DFT results

We ran LDA+U on PdNiF6 (R-3) and found that its net magnetic moment is 0.2 μB per atom. Measurements on PdNiF6 (R-3) find a saturation moment per atom of 0.177 μB (LiSbF6 type, 4.2 K, magnetization vs 1/H).
When AgCoV4 (P4/mmm, tetragonal) (cell parameters taken from Ti4CoAg) is calculated with PBEsol, the net magnetic moment is 0.5 μB per atom.
When Cu8Co (I4/mmm, tetragonal) (cell parameters taken from CoNi8) is calculated with PBEsol, the net magnetic moment is 0.1 μB per atom.
When B2 CoSi ([001] axis strained uniaxially by -0.5%) is calculated with r2SCAN, the net magnetic moment is 0.5 μB per atom.
We ran HSE06 on Ba3Fe2S6 (I4/mmm) (remark: not the ground state) and found that its net magnetic moment is 0.9 μB per atom.
We ran TM on PuCs2Br6 (P-3m1, trigonal) and found that its net magnetic moment is 0.4 μB per atom.
When L10 PtNi is calculated with HSE06, the net magnetic moment is 0.7 μB per atom. Experiment gives Ni0.5Pt0.5 (alloy, Fm-3m) a saturation moment per atom of 0.22 μB (average moment per atom).
We ran PBEsol on Ni3Ir5Co (P31m, trigonal) and found that its net magnetic moment is 0.2 μB per atom.
When PtMnF6 (R-3, rhombohedral) is calculated with AM05, the net magnetic moment is 0.0 μB per atom.
When ZnNiBaCl6 (P312, trigonal) is calculated with TASK, the net magnetic moment is 0.2 μB per atom.
We ran HSE06 on InZnLaEu (Imm2, orthorhombic) and found that its net magnetic moment is 1.8 μB per atom.
When Zn4TiZr (F-43m, cubic) (ε_biax = +2.25% in the (001) plane) is calculated with rVV10, the net magnetic moment is 0.3 μB per atom.
When CoFe2Ge (P4/mmm, tetragonal) (ε_biax = +0.5% in the (100) plane) is calculated with BEEF-vdW, the net magnetic moment is 1.3 μB per atom. In experiments on unstrained CoFe2Ge (F-43m), the saturation moment per atom is 1.25 μB (polycrystal, 5 K, SQUID magnetometry at 5 T).
We ran r2SCAN+SOC on Heusler Co2MnGa (Fm-3m) (+4.5% uniaxial strain along [111]) and found that its net magnetic moment is 1.2 μB per atom. Experimentally, unstrained Co2MnGa (L21, Fm-3m) has a saturation moment per atom of 1.01 μB (spontaneous magnetisation at 4.2 or 5 K).
When Bi2Mn2Ba (I4/mmm, tetragonal) is calculated with BEEF-vdW, the net magnetic moment is 0.0 μB per atom.
When SnMn2S4 (Cmmm, orthorhombic) is calculated with HSE06, the net magnetic moment is 0.0 μB per atom.
When Cu8Mn (I4/mmm, tetragonal) (cell parameters taken from MnPt8) is calculated with r2SCAN, the net magnetic moment is 0.5 μB per atom.
We ran optB86b-vdW on NiPtAgW (I-4m2, tetragonal) (cell parameters taken from WRhPtNi) and found that its net magnetic moment is 0.0 μB per atom.
We ran r2SCAN on NiMnO2 (Cmmm, orthorhombic) (pressurized to 8 GPa) and found that its net magnetic moment is 1.2 μB per atom.
We ran r2SCAN-L on Fe2NiGa (F-43m) and found that its net magnetic moment is 1.2 μB per atom. In the lab, Fe2NiGa (F-43m) shows a saturation moment per atom of 1.222 μB (inverse Heusler, Hg2CuTi type, SQUID magnetometry).
When PdFe2Nb3 (P4/mmm, tetragonal) is calculated with MS2, the net magnetic moment is 0.4 μB per atom.
We ran PBEsol on NiCo2Fe6Si3 (Imm2, orthorhombic) and found that its net magnetic moment is 1.2 μB per atom.
When VZnO3 (Cmcm, orthorhombic) is calculated with LDA, the net magnetic moment is 0.2 μB per atom.
We ran vdW-DF-cx on CuNiCo (P4mm, tetragonal) and found that its net magnetic moment is 0.7 μB per atom.